Calculated properties

ordered Ge₀.₇₅Si₀.₂₅ in P3m1, ε_biax = -2% in the (0001) plane by N12-SX -> theoretical energy gap 0.79 eV
In2AsSb in P-4m2 by DFT (PBEsol) -> C44 29.54 GPa, isotropic Poisson ratio (VRH) 0.297, hardness (Vickers, empirical estimate) 3.413 GPa, polycrystalline longitudinal sound velocity 3.727 km s⁻¹, isotropic aggregate V_S 2.002 km s⁻¹, elastic-constant Debye temperature T_D 211.0 K
SnCu in R3̄m by DFT (r2SCAN) -> cell volume per atom 18.6 A^3/atom; vs observed: SnCu (P63/mmc): volume = 19.33 Å³/atom (diffraction)
LuScV₂O₈ in I4̄ by hybrid DFT (HSE06) -> lowest optical phonon frequency at Γ (imaginary shown as negative) 139.6 cm⁻¹
WSn₂S₂Se₄ in P3m1 by rVV10 -> D_calc 6.120 g cm⁻³, average distance from each atom to its closest neighbor 2.645 Å, lattice constant a 3.720 Å, cell length c 18.14 Å, average of the 6 shortest interatomic distances from the W site 2.581 Å
YScIn₂N₄ in R3m by DFT (PBEsol) -> CBM effective mass 0.38 m₀
WC-type MoP, +3% shear deformation between [0001] and [112̄0] by DFT (r2SCAN) -> bulk resistivity at room temperature 11.4 micro-ohm cm
SrPdZn in P6̄m2 by DFT (PBEsol) -> heat of formation -0.50 eV/atom
NbAlCo₄ in F4̄3m by HSEsol -> theoretical energy gap 0.00 eV
RbYS2 in P63/mmc, +1.5% biaxial strain in the (10-10) plane by hybrid DFT (HSE06) -> theoretical energy gap 3.31 eV; vs observed: RbYS2 (R-3m): band gap = 4.04 eV (doped, band edge in photoluminescence excitation)
TiSn₂S₄Se₂ in P3̄m1 by rVV10 -> cell volume per atom 23.5 A^3/atom
InGa₂NAs₂ in Imm2 by DFT (PBEsol) -> heat of formation -0.09 eV/atom
Be₃MgS₂Se₂ in R3m by DFT (PBEsol) -> hole effective mass (harmonic mean over directions) 0.559 m₀, Hill shear modulus 33.43 GPa, VRH-averaged elastic modulus E 87.15 GPa, C11 131.1 GPa, C12 43.32 GPa
Ti₂VAu in P4/mmm by DFT (PBEsol) -> average Fermi velocity 3.204 10⁵ m/s, Hill shear modulus 45.71 GPa, VRH-averaged elastic modulus E 125.1 GPa, C11 193.7 GPa, C12 148.5 GPa, C13 137.5 GPa
InAl3S4 in P63mc by TASK -> theoretical minimum direct energy gap 3.209 eV
YZrF₆ in Fm3̄m, +1.5% axial strain in the [110] direction by DFT (PBEsol) -> lowest optical phonon frequency at Γ (imaginary shown as negative) 58.74 cm⁻¹
CsRbThGeS4 in P2/m by mBEEF -> cell volume per atom 29.7 A^3/atom
Ti₆MoWCo₄ in I4/mmm by hybrid DFT (HSE06) -> mean density of states in a window of roughly ±0.4 eV centred on E_F 0.569 states/eV per atom, mixing energy relative to Ti₃WCo₂ and Ti₃MoCo₂ in the P4/mmm structure 1.060 meV/atom
RhNiP in F4̄3m by OFR2 -> cell volume per atom 12.8 A^3/atom
MoPt₂Se₄Te₂ in C2/m by PBEsol+DMFT -> maximum long-time d-shell magnetic moment in the paramagnetic phase 2.293 μ_B, largest instantaneous d-shell magnetic moment 2.720 μ_B
CsKLi₂Cl₄ in Cmmm by DFT (r2SCAN) (remark: doubtful: the cell and its end members may not have kept one structure) -> mixing energy relative to CsK₃Cl₄ and CsLi₃Cl₄ in the Cmmm structure 114.7 meV/atom
MgZn₄SSe₄ in R3m, at 1.5 GPa by DFT (PBEsol) -> cell volume per atom 21.9 A^3/atom
Y₄SbP₂Se in P2/m by AM05 -> mean density of states in a window of roughly ±0.2 eV centred on E_F 0.255 states/eV per atom
SrLaAg₂As₂ in P3̄m1 by DFT (PBEsol) -> lowest optical phonon frequency at Γ (imaginary shown as negative) 75.49 cm⁻¹
Ba₂NiN₂ in Fmmm by DFT (PBEsol) (remark: doubtful: it relaxed to a cell whose proportions differ from the given one's by over 8%) -> highest zone-center phonon frequency of the computed cell 722.1 cm⁻¹, maximum spin magnetic moment on a single atom 0.932 μ_B
Ga3Al3N2Sb4 in P3m1 by DFT (PBEsol) (remark: doubtful: the cell is unstable against strain in DFT) -> C11 30.93 GPa, C12 89.11 GPa, C13 42.64 GPa, C33 135.6 GPa, C44 22.51 GPa
FeGa2Al6 in P-62m by hybrid DFT (HSE06) -> cell volume per atom 15.7 A^3/atom
Bi2ZrO5 in Cmc21 by r2SCAN+D3(BJ) (remark: doubtful: it includes the strain energy of another functional's geometry) -> heat of formation -2.11 eV/atom
RbAsS₂ in Cc, ε_biax = +2% in the (010) plane by DFT (r2SCAN) -> static ε_r 7.5
CrPd₂ in Fmmm by PBEsol+SOC -> mean density of states in a window of roughly ±0.4 eV centred on E_F 0.936 states/eV per atom, maximum spin magnetic moment on a single atom 2.663 μ_B, maximum magnitude of the site-projected orbital moment 0.004 μ_B
CdZn₃GeO₆ in R3m by r2SCAN+D3(BJ) -> cell volume per atom 11.7 A^3/atom
SrCaSF2 in I4mm, 1 + 1 superlattice by DFT (PBEsol) -> one-third of the trace of the high-frequency dielectric tensor 3.866, n_avg (long-wavelength limit, mean over directions) 1.966, double refraction (n_e − n_o) -0.165